First-principles data

DFT (r2SCAN) run on ordered Sn0.125Si0.875C (space group C2) finished: lattice constant a = 9.912 Å, lattice constant b = 4.443 Å, lattice constant c = 8.879 Å
DFT (r2SCAN) run on Pd3B (space group Pnma), cobalt substituting for palladium (14-fold site), 1 in 24 finished: lattice constant a = 5.470 Å, lattice constant b = 7.605 Å, lattice constant c = 4.856 Å, mean distance from the doped site to its 2 nearest neighbours = 2.160 Å, change in volume per atom = -0.669 %
DFT (r2SCAN) run on Cu2CdSnSeTe3 (space group Cm) finished: lattice constant a = 8.698 Å, lattice constant b = 8.711 Å, lattice constant c = 7.445 Å, β of the conventional cell = 125.3 °
rVV10 run on HfTe5 (space group Cmcm) finished: lattice constant a = 4.060 Å, lattice constant b = 14.72 Å, lattice constant c = 13.86 Å; vs experiment: a = 3.971, b = 14.499, c = 13.729 Å (295 K, powder diffraction, on the paper's own axes)
DFT (PBEsol) run on SrHOBr (space group C2/m), F substituting for O, 1 in 8 finished: lattice constant a = 11.04 Å, lattice constant b = 4.300 Å, lattice constant c = 7.344 Å, mean distance from the doped site to its nearest neighbour = 1.026 Å, change in volume per atom = 2.889 %
DFT (r2SCAN) run on Zr9Mo3PdRh5 (space group P-31m), close pair finished: lattice constant a = 8.080 Å, lattice constant c = 11.40 Å, shortest distance between the two Pd atoms = 4.665 Å
DFT (r2SCAN) run on GaBiO2S (space group P4mm) finished: lattice constant a = 3.786 Å, lattice constant c = 5.649 Å
DFT (r2SCAN) run on Hf3Zr3CoSb2 (space group P-62m), Sc substituting for Hf, 16.7% Sc finished: lattice constant a = 7.746 Å, lattice constant c = 3.622 Å, mean distance from the doped site to its 2 nearest neighbours = 2.613 Å, change in volume per atom = 0.257 %
DFT (PBEsol) run on RuBa2NaO6, (110)-oriented film, about 12 Å thick finished: lattice constant a = 5.789 Å, lattice constant b = 8.186 Å, mean distance to the nearest neighbour = 2.072 Å, height between the outermost atoms = 10.94 Å
DFT (r2SCAN) run on sulvanite-type VCu3Te4, nickel substituting for copper, 1 in 12 finished: lattice constant a = 5.893 Å, mean distance from the doped site to its 4 nearest neighbours = 2.494 Å, change in volume per atom = -0.650 %
DFT (r2SCAN) run on Zr3Sb4 (space group I4/mmm), silicon substituting for antimony (next to 4 Sb and 6 Zr), 5% Si finished: lattice constant a = 3.844 Å, lattice constant c = 22.38 Å, mean distance from the doped site to its 10 nearest neighbours = 3.171 Å, change in volume per atom = -0.895 %
DFT (r2SCAN) run on Sc3Te4 (space group P-1), P substituting for Te (4-fold site), 1 in 20 finished: lattice constant a = 4.125 Å, lattice constant b = 7.222 Å, lattice constant c = 7.923 Å, mean distance from the doped site to its 4 nearest neighbours = 2.583 Å, change in volume per atom = -0.816 %
DFT (r2SCAN) run on HgCd2MgSe4 (space group Pmm2), antimony substituting for selenium (next to 2 Cd and 2 Hg), 1 in 16 finished: lattice constant a = 4.319 Å, lattice constant b = 8.642 Å, lattice constant c = 6.149 Å, mean distance from the doped site to its 4 nearest neighbours = 2.730 Å, change in volume per atom = 1.145 %
DFT (r2SCAN) run on Sn3ZnRh4Sr2 (space group C222) finished: lattice constant a = 6.317 Å, lattice constant b = 6.325 Å, lattice constant c = 10.70 Å
DFT (r2SCAN) run on CdSe (space group Fm-3m), Sb substituting for Se, 1 in 27 finished: lattice constant a = 5.701 Å, mean distance from the doped site to its 6 nearest neighbours = 2.933 Å, change in volume per atom = 0.802 %
DFT (r2SCAN) run on AlMo4GeC2 (space group P-6m2), antimony substituting for germanium, 1 in 4 finished: lattice constant a = 3.087 Å, lattice constant c = 13.08 Å, mean distance from the doped site to its 6 nearest neighbours = 2.783 Å, change in volume per atom = 1.452 %
DFT (r2SCAN) run on ZnBe3S3Se (space group R3m), phosphorus substituting for selenium, 1 in 4 finished: lattice constant a = 3.552 Å, lattice constant c = 35.61 Å, mean distance from the doped site to its 4 nearest neighbours = 2.225 Å, change in volume per atom = -1.332 %
DFT (PBEsol) run on Mn2Y3Ge7 (space group P2/m) finished: lattice constant a = 4.211 Å, lattice constant b = 4.220 Å, lattice constant c = 12.53 Å
hybrid DFT (HSE06) run on Zr3GeO8 (space group I-42m), rhenium substituting for zirconium (4-fold site), 8.33% Re finished: lattice constant a = 4.989 Å, lattice constant c = 10.43 Å, mean distance from the doped site to its 4 nearest neighbours = 1.961 Å, change in volume per atom = -0.750 %
DFT (r2SCAN) run on Hf2InTe4 (space group P2/m), Ta substituting for Hf (site 1 of 2), 1 in 8 finished: lattice constant a = 6.883 Å, lattice constant b = 4.002 Å, lattice constant c = 8.619 Å, mean distance from the doped site to its 6 nearest neighbours = 2.868 Å, change in volume per atom = -0.775 %
DFT (r2SCAN) run on CuGe2As3 (space group Cc), silicon substituting for germanium (site 1 of 2), 1 in 12 finished: lattice constant a = 6.832 Å, lattice constant b = 11.88 Å, lattice constant c = 6.846 Å, mean distance from the doped site to its 4 nearest neighbours = 2.397 Å, change in volume per atom = -0.518 %
DFT (PBEsol) run on Fe2MnSi (space group Fm-3m), copper substituting for iron, 1 in 16 finished: lattice constant a = 5.532 Å, mean distance from the doped site to its 8 nearest neighbours = 2.404 Å, change in volume per atom = 0.664 %
DFT (PBEsol) run on cubic Y2O3 (space group Ia-3), cerium substituting for yttrium (site 1 of 2), 1 in 16 finished: lattice constant a = 10.57 Å, mean distance from the doped site to its 6 nearest neighbours = 2.345 Å, change in volume per atom = 0.909 %
DFT (r2SCAN) run on Heusler Co2MnSi, ruthenium substituting for cobalt, 1 in 16 finished: lattice constant a = 5.608 Å, mean distance from the doped site to its 8 nearest neighbours = 2.477 Å, change in volume per atom = 1.294 %